Calculated properties

formula	space group	system	expt.	method	remark	result
rhombohedral Hf2Ti3Rh	R-3m	ruthenium at the rhodium position, substituted fraction x = 1/4	-	r2SCAN	-	density of states within about 0.4 eV of the Fermi level 1.215 states/eV per atom
VPd5Au2	I4/mmm	-	-	PBEsol+DMFT	-	calculated band gap 0.00 eV
Ti3TaNb2Ru6	P-3m1	(10-10) surface, 11.4 Å film	-	PBEsol	-	work function 3.95 eV
Ta4In	C2/m	(100) surface, 13.5 Å film	-	r2SCAN	-	density of states within about 0.2 eV of the Fermi level 1.070 states/eV per atom
monoclinic InGaTe3(010)	P2_1/c	d_slab = 8.1 Å	-	HSEsol+SOC	-	calculated band gap 1.55 eV
monoclinic NbB3	C2/c	tantalum at the niobium position, 8.33% Ta doping	-	PBEsol	-	density of states within about 0.4 eV of the Fermi level 0.240 states/eV per atom
trirutile-type MgBi2O6	-	antimony at the bismuth position, substituted fraction x = 1/8	undoped MgBi2O6 (trirutile, P42/mnm): band gap 1.66 eV (powder, UV-Vis diffuse reflectance)	SOGGA11	-	calculated widest gap near the Fermi level 0.297 eV; calculated gap between filled and empty levels 0.297 eV
wurtz-stannite Cu2HgSiSe4	-	-	-	GAM	doubtful	calculated widest gap near the Fermi level 0.340 eV
orthorhombic IrPTe	Pmn2_1	-	-	LDA	doubtful: the gap is so narrow that the bands may be inverted	hole mass (harmonic mean over directions) 0.272 m_e
tetragonal Ru2CoNiAl4(100)	I4/mmm	d_slab = 10.4 Å	-	HSE06	doubtful: it includes the strain energy of another functional's geometry	surface energy 2.32 J/m²
triclinic Sn3Ge8Si3	P1	-	-	SG4	-	density of states within about 0.4 eV of the Fermi level 0.097 states/eV per atom
orthorhombic ScCuGa2	Cmcm	gold at the copper position, substituted fraction x = 1/8	-	MS0	doubtful: it includes the strain energy of another functional's geometry	substitution energy -0.66 eV
monoclinic ordered Sn0.5Si0.25Ge0.25N	Cm	-	-	PBEsol	-	mean electronic relative permittivity 10.13; long-wavelength refractive index (mean over directions) 3.182
monoclinic ordered Hg0.25Zn0.75S0.75Te0.25	Cm	-	-	r2SCAN	-	lattice constant a 15.05 Å; lattice constant b 3.991 Å; lattice constant c 6.933 Å
tetragonal TaV2Fe3(101)	P4/mmm	d_slab = 10.7 Å	-	r2SCAN	-	mean distance to the nearest neighbour 2.367 Å; distance between the film's outermost nuclei 9.781 Å; shortest distance between two atoms 2.224 Å
Sr3CaZn4O8	Pm	-	-	r2SCAN	-	mean distance from Sr to its 7 nearest neighbours 2.591 Å; mean distance from Ca to its 7 nearest neighbours 2.506 Å
orthorhombic ScCu2Si	Cmcm	-	-	PET-MAD-S 1.6 (machine-learned potential)	without LO-TO splitting	highest zone-center phonon frequency 370 cm⁻¹
monoclinic Co8Ni2Pt	C2/m	-	-	EAM (force field)	-	shear modulus (Hill average) 61.36 GPa; Young's modulus (Hill average) 165.4 GPa; highest zone-centre vibration of the computed cell 301.7 cm⁻¹; energy of mixing from Co8Ni3 and Co8Pt3 in the C2/m structure -3.588 meV/atom; Poisson's ratio (Hill average) 0.347; longitudinal speed of sound in a polycrystal 5.016 km/s
rhombohedral Sc2BiSe	R-3m	-	-	PBEsol	-	elastic constant C13 59.31 GPa; elastic constant C33 119.2 GPa; elastic constant C44 60.73 GPa; Poisson's ratio (Hill average) 0.266; longitudinal speed of sound in a polycrystal 4.374 km/s; transverse speed of sound in a polycrystal 2.471 km/s
rhombohedral ordered Mg0.5Zn0.5HfPt2	R-3m	-	-	PBEsol	-	formation energy -0.90 eV per atom
hexagonal ordered Cs0.5K0.5S	P-62m	-	-	HSE06	doubtful: it includes the strain energy of another functional's geometry	energy of mixing from KS and CsS in the P-62m structure 10.15 meV/atom
triclinic RbCdInI5Br	P1	-	-	PBEsol	-	static dielectric constant 8.5
YInSe2	R3m	(11-20) surface, 8.1 Å film	-	LDA	-	calculated band gap 1.44 eV
tetragonal Y3ZrRh4	P4/mmm	hafnium at the yttrium position (14-fold site), substituted fraction x = 1/12	-	mBEEF	doubtful: it includes the strain energy of another functional's geometry	substitution energy 0.07 eV
NiGeP3	Cc	(010) surface, 15.8 Å film	-	HISS	-	calculated band gap 0.00 eV
tetragonal Tl2ZnF4(001)	I4/mmm	d_slab = 6.9 Å	-	LDA	-	ionization potential 6.28 eV
monoclinic ordered CdS0.4Se0.2Te0.4	Cm	-	-	HSE06	-	calculated band gap 1.29 eV
monoclinic ordered Mg2.5Zn0.5In	C2/m	-	-	r²SCAN+SOC	-	density of states within about 0.4 eV of the Fermi level 0.357 states/eV per atom
monoclinic IrAu2Zn5	C2/m	-	-	r2SCAN	-	density of states within about 0.4 eV of the Fermi level 0.269 states/eV per atom
Si2C	I-4m2	Ga substituting for Si (next to 4 C), 1 in 20	-	HSE06	-	density of states within about 0.4 eV of the Fermi level 0.116 states/eV per atom
orthorhombic ScNiP(010)	Pnma	d_slab = 3.7 Å	-	PBEsol+DMFT	-	largest lasting moment of a d shell in the paramagnet 0.055 μB; largest instantaneous moment of a d shell 0.976 μB; mass enhancement of the quasiparticles 1.075
monoclinic ordered Hf0.5Zr0.5S1.5Te0.5	Pm	-	-	rev-vdW-DF2	-	calculated band gap 0.00 eV